Computed values

According to HSE06, tin germanide (Sn₃Ge₅) (space group Pmm2, No. 25) has a calculated bandgap energy of 0.00 eV.

According to PBEsol, RbSiH₂ (space group C2, No. 5) (under biaxial strain of -1% in the (100) plane) has a wavenumber of the lowest-lying optical phonon at the Brillouin zone centre (negative if imaginary) of 57.46 cm^-1, an average electronic part of the relative permittivity of 3.592 and a zero-frequency electronic refractive index (directional average) of 1.895.

According to DD-RSH-CAM, InGaAl2N4 (space group C2/m) (at 7.5 GPa) has a calculated bandgap energy of 4.13 eV.

According to r2SCAN, AlNO4 (space group P21) has an electron band mass of 0.55 mₑ.

At the HSE06 level, chromium monocarbide (space group Fm-3m, No. 225) (under biaxial strain of -0.8% in the (110) plane) shows a density of electronic states g(E) within roughly 0.2 eV on either side of the Fermi level of 0.168 states/eV per atom, a spin polarisation in the vicinity of the Fermi level of 64.62 %, a maximum atom-resolved spin moment of 2.289 Bohr magnetons, a strain energy of 1.396 meV per atom and an average in-plane stress (tensile positive) of -3.047 GPa.

At the r2SCAN level, TaGeSe₂ (space group P-6m2, No. 187) shows a density of electronic states g(E) within roughly 0.2 eV on either side of the Fermi level of 0.420 states/eV per atom, a mean magnitude of the group velocity on the Fermi surface of 4.625 10⁵ m/s, a direction-averaged Drude plasma frequency of 3.995 eV, a ħω_p,ab of 4.593 eV, an ωp ∥ c of 2.389 eV and a directionally averaged resistivity–mean free path product of 17.21 10⁻¹⁶ Ω m².

According to PBEsol, Cs2SeF2Cl4 (space group I4/mmm) has an electron band mass of 0.85 mₑ.

According to TM, TiSi₂C₃ (space group P3m1, No. 156) ([0001] axis strained uniaxially by -2%) has a V/N of 11.0 A^3/atom.

At the PBEsol level, rock salt calcia (under biaxial strain of +1% in the (110) plane) shows a calculated smallest direct gap of 3.875 eV. Measurements on unstrained CaO (Fm-3m) find a smallest direct gap of 7.08 eV (assigned to Γ though others put the least direct gap at X, at an unstated temperature).

At the BEEF-vdW level, SrCaAg₂ intermetallic (space group Amm2, No. 38) shows a density of electronic states g(E) within roughly 0.2 eV on either side of the Fermi level of 0.636 states/eV per atom and a mean magnitude of the group velocity on the Fermi surface of 5.170 10⁵ m/s.

According to PET-MAD-S 1.6+D3(BJ) (machine-learned potential), BaPBiO₆ (space group P312, No. 149) has a shear modulus (VRH average) of 41.73 GPa, an isotropic Young's modulus in the Voigt–Reuss–Hill (VRH) scheme of 110.4 GPa, an elastic stiffness c11 of 212.0 GPa, an elastic stiffness c12 of 108.9 GPa, an elastic stiffness c13 of 56.24 GPa and an elastic stiffness c33 of 125.4 GPa.

According to PBEsol, barium strontium magnesium sulfide (Ba₃SrMg₂S₆) (space group Cm, No. 8) has an electron band mass of 0.43 mₑ.

According to B1WC, Ga₄NAs₂Sb (space group I-42m, No. 121) (pressure: 1 GPa) has a calculated smallest direct gap of 1.296 eV.

At the PBEsol level, lithium mercury iodide (Li₂HgI₄) (space group I-42m, No. 121) (pressure: 0.5 GPa) (remark: without LO-TO splitting) shows a highest Γ-point phonon frequency of 315 cm^-1.

At the CHGNet 0.3.0 (machine-learned potential) level, VCu intermetallic (space group P4/nmm, No. 129) (pressure: 16 GPa) shows a wavenumber of the lowest-lying optical phonon at the Brillouin zone centre (negative if imaginary) of 160.7 cm^-1.

At the mBEEF level, TaNbPd₄ intermetallic (space group C2/m, No. 12) shows a density of electronic states g(E) within roughly 0.4 eV on either side of the Fermi level of 0.589 states/eV per atom and an energy of mixing ΔE_mix (reference states: TaPd₂ and NbPd₂, both in space group Immm) of 1.105 meV per atom.

At the PBEsol0 level, bismuth orthoniobate (space group Cmc2₁, No. 36) (under biaxial strain of +2% in the (001) plane, other dimensions fixed) shows a calculated bandgap energy of 4.25 eV. As measured, unstrained BiNbO4 (phase not stated) has a band gap of 3.5 eV.

At the r2SCAN level, BaMg₂Zn intermetallic (space group R3m, No. 160) shows a ρ of 3.326 g/cm³, a mean nearest-neighbour (NN) spacing of 3.015 Å, an a of 4.853 Å, a unit-cell parameter c of 18.45 Å and an average distance from the Zn site to its 7 nearest neighbors of 2.972 Å.

At the r2SCAN+D3(BJ) level, calcium strontium tungsten oxide (Ca₂SrWO₆) (space group C2/m, No. 12) shows a ΔHf of -2.99 eV/atom.

According to r2SCAN+D3(BJ), WSn2S5Te (space group P3m1) has a density of electronic states g(E) within roughly 0.2 eV on either side of the Fermi level of 0.179 states/eV per atom.

At the r2SCAN+D3(BJ) level, rhodium copper telluride (RhCuTe₄) (space group P2/m, No. 10) shows a ΔHf of -0.26 eV/atom.

According to PET-MAD-S 1.6 (machine-learned potential), vanadium molybdenum silicide (VMoSi₂) (space group Pmm2, No. 25) (remark: doubtful: it relaxed to a cell whose proportions differ from the given one's by over 8%) has a wavenumber of the lowest-lying optical phonon at the Brillouin zone centre (negative if imaginary) of 172.2 cm^-1.

According to PBEsol, strontium magnesium tin nitride (SrMg₃SnN₄) (space group Cm, No. 8) has a V/N of 14.1 A^3/atom.

At the rMS-RPBEl level, Hf2ZrS2Te4 (space group C2/m) (remark: doubtful: it includes the strain energy of another functional's geometry) shows a ΔHf of -1.07 eV/atom.

According to HSE12s, strontium nickel tin silicide (SrNiSn₂Si) (space group I4mm, No. 107) (remark: without LO-TO splitting) has a highest Γ-point phonon frequency of 329 cm^-1.

At the LDA level, zirconium monosulfide (space group P4/nmm, No. 129) (under biaxial strain of +2% in the (001) plane) shows a density of electronic states g(E) within roughly 0.2 eV on either side of the Fermi level of 0.615 states/eV per atom and an average in-plane stress (tensile positive) of 5.680 GPa.

At the PET-OMat-S (machine-learned potential) level, TiV intermetallic (space group Imma, No. 74) shows a ΔHf of 0.04 eV/atom.

At the SCAN+rVV10 level, Sc₂Ir₃Ga intermetallic (space group R-3m, No. 166) shows a density of electronic states g(E) within roughly 0.2 eV on either side of the Fermi level of 0.641 states/eV per atom.

According to r2SCAN, barium tetrathiophosphate (space group R-3m, No. 166) has a ρ of 3.645 g/cm³, a mean nearest-neighbour (NN) spacing of 2.296 Å, an a of 6.626 Å, a unit-cell parameter c of 26.25 Å and an avg. 1NN shell distance (S site) of 2.039 Å.

According to MN15-L, strontium magnesium arsenide (SrMg₂As₂) (space group I4/mmm, No. 139) has a directional harmonic mean hole mass ⟨1/mh*⟩⁻¹ of 0.472 mₑ and a median optical transition energy of 3.978 eV.

At the PBEsol level, cesium sodium sulfide (CsNaS) (space group P6₃/mmc, No. 194) (remark: doubtful) shows a directional harmonic mean hole mass ⟨1/mh*⟩⁻¹ of 0.730 mₑ.

At the optPBE-vdW level, TaIrGe (space group P-62m) shows a density of electronic states g(E) within roughly 0.2 eV on either side of the Fermi level of 0.795 states/eV per atom.